Calculated properties

Crystal	Symmetry	System	Method	Remark	Result	measured
fluorite CdF<sub>2</sub>(111) surface	Fm-3m, #225	d<sub>slab</sub> = 15.8 Å	HSE06@PBE	-	ionization potential (IP) 9.96 eV	CdF2 (Fm-3m): ionisation energy = 11.7 eV (photoemission threshold, Ar-sputtered and annealed surface, UPS)
Al<sub>3</sub>GaN<sub>4</sub>	Pm, #6	-	optB88-vdW	doubtful: it includes the strain energy of another functional's geometry	formation energy from the elements -1.42 eV per atom	-
Pb5S2Se2Te	I4mm	(100) surface, 8.6 Å film	DFT-LDA	doubtful: it includes the strain energy of another functional's geometry	E<sub>surf</sub> 0.39 J/m²	-
FeMoP(010) surface	Pnma, #62	d<sub>slab</sub> = 7.3 Å	MACE-MPA-0 (machine-learned potential)	-	E<sub>surf</sub> 2.55 J/m²	-
YSi<sub>2</sub>NbO<sub>8</sub>	I-4, #82	substitutional indium on the silicon site (In<sub>Si</sub>) (site 2 of 2), on 1 of 4 sublattice sites	DFT (PBEsol)	-	calculated maximum gap around the Fermi energy 2.255 eV; calculated energy gap between occupied and unoccupied states 0.000 eV	-
VHfO<sub>4</sub>	Cmmm, #65	neutral nitrogen at an interstitial site (N<sub>i</sub>), supercell size: 24 atoms, reference: pure elements	DFT (PBEsol)	-	formation energy E<sub>f</sub> 2.76 eV	-
Fe<sub>3</sub>Mn	P4/mmm, #123	-	MACE-MPA-0 (machine-learned potential)	-	mean atomic volume 11.4 A^3/atom	-
NiPdSi<sub>2</sub>(010) surface	Pmmn, #59	d<sub>slab</sub> = 4.9 Å	DFT (PBEsol)	-	workfunction 4.50 eV	-
Cd<sub>3</sub>S<sub>2</sub>Se	Imm2, #44	neutral antisite sulfur on the selenium sublattice (S<sub>Se</sub>), supercell size: 30 atoms, reference: pure elements	MACE-MPA-0 (machine-learned potential)	-	formation energy E<sub>f</sub> -0.01 eV	-
α-ZrNBr	-	2D sheet, 1-layer-thick film	HSE06@PBE	-	electron affinity 3.90 eV	-
Pb4CdTe5	I4/m	Sb substituting for Te (next to 2 Cd and 4 Pb), 1 in 20	DFT (PBEsol)	-	calculated energy gap between occupied and unoccupied states 0.000 eV	-
Sb<sub>4</sub>Se<sub>3</sub>Te<sub>3</sub>	-	substitutional bismuth on the selenium site (Bi<sub>Se</sub>) (site 3 of 3) in a sheet, on 1 of 6 sublattice sites	HSEsol	doubtful	calculated maximum gap around the Fermi energy 0.673 eV; net μ<sub>spin</sub> per cell 0.499 μB; largest single-site spin moment (m<sub>max</sub>) 0.055 μB	-
PbSnSe<sub>2</sub>	P4/mmm, #123	-	B3LYP	doubtful: it includes the strain energy of another functional's geometry	enthalpy of mixing ΔH<sub>mix</sub> from the Fm-3m end members PbSe and SnSe 2.456 meV/atom	-
β-SrSi<sub>2</sub>(110) surface	-	d<sub>slab</sub> = 14.0 Å	r²SCAN+D4	-	calculated bandgap 0.00 eV	bulk SrSi2 (P4332): band gap = 0.04 eV (polycrystal, electrical transport)
SnMgN<sub>2</sub>	P3m1, #156	neutral magnesium vacancy (V<sub>Mg</sub>), -2% biaxial (0001) strain, 36-atom supercell, elemental reference states	DFT (PBE)	-	formation energy E<sub>f</sub> 6.13 eV	-
ThCr2Si2-type Co<sub>2</sub>LaP<sub>2</sub>(101) surface	-	d<sub>slab</sub> = 7.1 Å	DFT (PBEsol)	-	workfunction 4.25 eV	-